Computed values

DFT (PBE) run on BBeTi (space group #187), (11-20) face, 4.9 Å thin film finished: WF = 4.27 eV
WC run on alpha-platinum(IV) oxide (space group #164), 2D slab, 1 monolayer finished: calculated bandgap energy = 1.65 eV; vs experimental value: PtO2 (P-3m1): band gap 1.3 eV (film, optical)
DFT-LDA run on Cl3CsK2 (space group #12) finished: effective mass of electrons = 0.40 m_e
r2SCAN meta-GGA run on cubic gallium(III) phosphide, (110) face, 15.4 Å thin film finished: ionization potential = 5.58 eV; vs experimental value: ionisation energy 6.01 eV ((110) face)
DFT (PBE) run on In2Al2P3As (space group R3m), neutral Al vacancy (next to 3 As and 1 P), 32-atom cell, from the pure elements (remark: doubtful) finished: E_form = 3.89 eV
optB88-vdW run on InGaSe2 (space group P63mc) finished: calculated bandgap energy = 0.33 eV
DFT (PBEsol) run on luzonite-type In0.25Ga0.75P (space group #215) finished: average volume per atom = 21.3 Å³/atom
r2SCAN meta-GGA run on SSn3Te2 (space group #164), (10-10) face, 3.7 Å thin film finished: calculated bandgap energy = 0.00 eV
PBE0@PBE run on Ge5Si (space group #119), (100) face, H-terminated 8.1 Å slab finished: calculated bandgap energy = 2.36 eV
WC run on AgAuS (space group #63), (100) face, 8.9 Å thin film finished: electron affinity = 4.26 eV
PET-OMat-S+D3(BJ) (machine-learned potential) run on Hf3S5Se (space group #157) finished: formation energy = -1.64 eV/atom
DFT (PBE) run on AgFeAs (space group P4/nmm), (001) surface, 18.3 Å film (remark: doubtful) finished: average DOS within approximately ±0.2 eV of the Fermi level = 0.493 states/eV per atom
DFT (PBEsol) run on TlYS2 (space group R-3m), (11-20) surface, 7.9 Å film finished: ionization potential = 4.70 eV
r2SCAN meta-GGA run on CsLuS2 (space group #166), (11-20) face, 5.9 Å thin film finished: surface energy = 0.66 J m⁻²
DFT (PBE) run on C6Si3Ta2V (space group #156), N(C) (next to 3 Si and 1 V), 16.7% N doping finished: unit-cell edge length a = 3.166 Å, cell parameter along the c axis = 16.29 Å, average nearest-neighbor distance at the 4-coordinate dopant site = 1.939 Å, relative change in mean atomic volume = -1.310 %
SevenNet-0+D3(BJ) (machine-learned potential) run on BiSbSeTe2 (space group #11), 2D slab, 1 monolayer finished: cleaving energy = 0.39 J m⁻²
PET-MAD-S 1.6 (machine-learned potential) run on AsIn3NP (space group #156) finished: average volume per atom = 22.9 Å³/atom
DFT (PBE) run on Ag2HgSr (space group #63), (001) face, 15.1 Å thin film finished: average DOS within approximately ±0.2 eV of the Fermi level = 0.434 states/eV per atom
rigid-ion Morse (force field) run on scandium orthoaluminate (space group #161), (11-20) face, 10.2 Å thin film finished: surface energy = 2.13 J m⁻²
optB88-vdW run on Cr2Si2Th (space group #139), Hf(Th), site fraction 1/5 (remark: doubtful: it includes the strain energy of another functional's geometry) finished: substitution energy E_sub = 1.08 eV
DFT (PBEsol) run on L11 CuNi, (11-20) face, 5.0 Å thin film finished: surface energy = 2.87 J m⁻²
r²SCAN+D3(BJ)-ATM run on GeSiW (space group #107), (110) face, 9.3 Å thin film finished: calculated bandgap energy = 0.00 eV
DFT (PBEsol) run on L12 CuNi3, (111) face, 10.1 Å thin film finished: calculated bandgap energy = 0.00 eV
DFT (PBEsol) run on Fe2MnNi3 (space group #47), (110) face, 4.0 Å thin film finished: WF = 4.78 eV
DFT (PBE) run on CCaFKO3 (space group #187), (11-20) face, 12.9 Å thin film finished: electron affinity = 1.75 eV
PBE+D3(BJ) run on AgCaP (space group #189), (10-10) face, 18.0 Å thin film (remark: doubtful: it includes the strain energy of another functional's geometry) finished: surface energy = 1.42 J m⁻²
DFT (PBEsol) run on ordered Sc0.5Al0.25In0.25N (space group #10), Sn(Al), site fraction 1/4 finished: unit-cell edge length a = 5.408 Å, unit-cell edge length b = 3.169 Å, cell parameter along the c axis = 5.503 Å, average nearest-neighbor distance at the 6-coordinate dopant site = 2.229 Å, relative change in mean atomic volume = 2.032 %
RPBE run on nickel monosilicide (space group #59), (001) face, 14.0 Å thin film finished: average DOS within approximately ±0.2 eV of the Fermi level = 0.429 states/eV per atom
DFT (PBE) run on ordered Si0.625Ge0.375 (space group #215), Ga(Si) (next to 3 Ge and 1 Si), site fraction 1/20 (remark: doubtful) finished: substitution energy E_sub = 0.23 eV
r2SCAN meta-GGA run on ordered W0.75Mo0.25Si2 (space group #71), (010) face, 7.9 Å thin film finished: calculated bandgap energy = 0.00 eV
MACE-MPA-0 (machine-learned potential) run on Be3CdS2Te2 (space group #160) finished: average volume per atom = 21.7 Å³/atom
DFT-LDA run on ordered InP0.2As0.8 (space group #8), H(i)⁰, vs. pure elements, 30 atoms/cell (remark: doubtful: it includes the strain energy of another functional's geometry) finished: E_form = 0.75 eV